DFT results

formula; symmetry; system; theory; remark; calculated band gap E_g [eV]; measured
HfO2; -; (001) film, about 10 Å thick, with Se for the outermost O; r2SCAN; -; 2.57; -
Zr; -; (10-10)-oriented slab, about 11 Å thick; PBE; -; 0.00; -
Cs2TiBrICl4; No. 107; (1 0 0)-oriented surface, 11.1 Å film; r2SCAN; -; 1.64; -
HfZrO3Te; No. 25; two-dimensional crystal, 2 layers; HSE06@PBE; -; 1.28; -
Ru2Pt; Immm; (001) surface, 16.3 Å film; PBEsol; -; 0.00; -
Ca2AgGa; Amm2; (010) surface, 4.1 Å film; PBEsol; -; 0.00; -
InAlO3; No. 160; (11-20)-oriented surface, 6.5 Å film; r2SCAN; -; 2.19; -
MgPbO2; No. 99; two-dimensional crystal, 1 layer; PBE0@PBE; -; 3.82; -
AlTaO4; No. 12; -; HSE03; -; 5.50; -
Si2P2O; No. 36; -; PBE0@PBE; -; 2.86; -
Ru; Fm-3m; (110) surface, 9.3 Å film; PBEsol; -; 0.00; bulk Ru (P63/mmc): band gap = 0 eV (a metal, no gap)
In2AlPAs2; No. 8; -; HSE06; doubtful: the result may owe much to the strain of another method's geometry; 1.75; -